Computed values

1. Sn (I4/mmm, tetragonal): DFT (r2SCAN) mean atomic volume 37 Å3/atom; vs experimental value: Sn (I41/amd): volume = 27.06 Å³/atom (298 K, diffraction)
2. In₂AlPAs₂ (P3m1, trigonal), (112̄0) surface plane, 4.2 Å thin film: DFT-PBE VBM depth below vacuum 5.4 eV